[SOGGA] Ca-Rh-Pt compound Ca2RhPt3 (R-3m), substitutional Au impurity at the Pt site, sublattice concentration 1/12: density of states within about 0.4 eV of the Fermi level = 0.554 states/eV per atom
[LAK] ordered Mo0.5W0.5SiGe (Cmmm): density of states within about 0.4 eV of the Fermi level = 0.121 states/eV per atom
[PET-OMat-S (machine-learned potential)] Ru-Fe-Ir compound Ru4FeIr4 (I4/mmm): volume = 14 Å³/atom
[DFT-PBEsol] Mo-Ru-Pt-Al compound Mo5RuPtAl (Pmm2): density of states within about 0.4 eV of the Fermi level = 0.617 states/eV per atom
[DFT-PBEsol] CdIn4Sb4S (R3m), (11-20) surface, 4.5 Å film: calculated band gap = 1.2 eV
[DFT-PBEsol] barium molybdenum oxide (Ba3MoO6) (C2/m), (010) surface, film thickness 6.0 Å: electron affinity = 1.7 eV
[hybrid DFT (HSE06)] TiAs (P213), (001) surface, 12.5 Å film (remark: doubtful: it includes the strain energy of another functional's geometry): surface energy = 1.2 J/m2
[DFT (r2SCAN)] ZnGeO3 (Pnma), (100) surface, 10.1 Å film: electron affinity = 4.7 eV
[DFT (r2SCAN)] La3Y6In9Bi2Te16 (P1), middle dopant pair (remark: doubtful): interaction energy of the pair (negative for attraction) = 0.087 eV
[mBEEF] cubic monocalcium silicate perovskite, substitutional Na impurity at the Ca site, sublattice concentration 1/8: calculated widest gap near the Fermi level = 4.737 eV, calculated gap between filled and empty levels = 0.000 eV
[hybrid DFT (HSE06)] PbCdOCl2 (P21/c), (010) surface, film thickness 12.0 Å: ionization energy = 7.8 eV
[vdW-DF2] cesium copper selenide (CsCu5Se3) (Pmma), (100) surface, film thickness 14.9 Å (remark: doubtful: it includes the strain energy of another functional's geometry): surface energy = 0.4 J/m2
[TASK] CsRb3Tl2Cl10 (Pmm2) (remark: doubtful): hole mass (harmonic mean over directions) = 2.242 m_e
[DFT (r2SCAN)] Mn2Ge (P-62m), (10-10) surface, 22.3 Å film: net moment = 2.2 μB/atom
[WC] Pb3Sn2S3Se2 (I4mm), (110) surface, film thickness 8.9 Å: calculated band gap = 0.8 eV
[PET-MAD-S 1.6 (machine-learned potential)] strontium tungsten gallium oxide (SrWGaO5) (C2/c): volume = 13 Å³/atom
[SCAN+rVV10] ordered Cd0.2Zn0.8Te (Cm), (010) surface, film thickness 8.7 Å (remark: doubtful: it includes the strain energy of another functional's geometry): surface energy = 0.4 J/m2
[HSE06+D3(BJ)] TiPtS3Se (Cm): calculated widest gap near the Fermi level = 0.981 eV, calculated gap between filled and empty levels = 0.981 eV
[DFT-PBEsol] hafnium zirconium tantalum silicide (Hf2ZrTaSi2) (Fmm2) (remark: without LO-TO splitting): top optical phonon = 379 cm-1
[HSE12s] Hf-Zr-Cu compound HfZr2Cu (P4/mmm), substitutional vanadium impurity at the Hf site, sublattice concentration 1/8: density of states within about 0.4 eV of the Fermi level = 0.744 states/eV per atom
[hybrid DFT (HSE06)] Fe-Rh-In compound FeRh2In (Fm-3m): calculated band gap = 0.0 eV
[DFT (r2SCAN)] Mg3Se2Te (Cc): calculated band gap = 3.0 eV
[DFT (r2SCAN)] chromium titanium hafnium nitride (CrTiHfN3) (P3m1), (11-20) surface, film thickness 7.7 Å (remark: not the ground state): net moment = 0.5 μB/atom
[vdW-DF3-opt1] RbBi2Br7 (P-1), (100) surface, 14.7 Å film: electron affinity = 4.4 eV
[GAM] weberite Na2NiFeF7 (remark: not the ground state): largest spin moment on one atom = 4.185 μB; vs experiment: ordered moment = 4.93 μB (for Fe, 4.2 K, neutron powder diffraction)
[MS0] K3BiAs6Se12 (P-3), neutral H interstitial, 44-atom cell, from the pure elements (remark: doubtful: it includes the strain energy of another functional's geometry): defect formation energy = 1.5 eV
[DFT (LDA)] K-Na-Tl compound K8Na3Tl13 (R-3m) (remark: doubtful: the average over energy may be far from the value at the Fermi level itself, and can even change the other way): density of states within about 0.4 eV of the Fermi level = 0.463 states/eV per atom
[DFT-PBEsol] Ca4Cu (P-1): density of states within about 0.4 eV of the Fermi level = 1.005 states/eV per atom
[r²SCAN+rVV10] Pd15AuIn4 (P4/mmm), neutral Au-on-In antisite (site 2 of 2), 40-atom cell: density of states within about 0.4 eV of the Fermi level = 0.811 states/eV per atom
[HSEsol] copper silver oxide (CuAg2O) (C2/m) (remark: doubtful: it includes the strain energy of another functional's geometry): energy of mixing from Ag3O and Cu3O in the P-31m structure = 11.18 meV/atom
[hybrid DFT (HSE06)] Ca-Zn-Sn compound CaZnSn (F-43m), substitutional Cd impurity at the Sn site, sublattice concentration 1/8 (remark: doubtful: it includes the strain energy of another functional's geometry): substitution energy = 1.3 eV
[DFT (r2SCAN)] Ca-Y compound CaY3 (P63/mmc), (10-11) surface, film thickness 8.5 Å: work function = 3.0 eV